Computed values

[PBEsol] Mg6Pd3Sn (space group P4/mmm): bulk modulus = 63 GPa
[PBEsol] Nb3Ga (space group Cmcm): bulk modulus = 178 GPa; vs measured: Nb3Ga (Pm-3n): bulk modulus = 198 GPa (powder)
[r2SCAN+rVV10] RbPrZnS3 (space group Pnma): bulk modulus = 52 GPa
[r2SCAN+rVV10] orthorhombic Cs4OF2 (space group Cmmm): bulk modulus = 19 GPa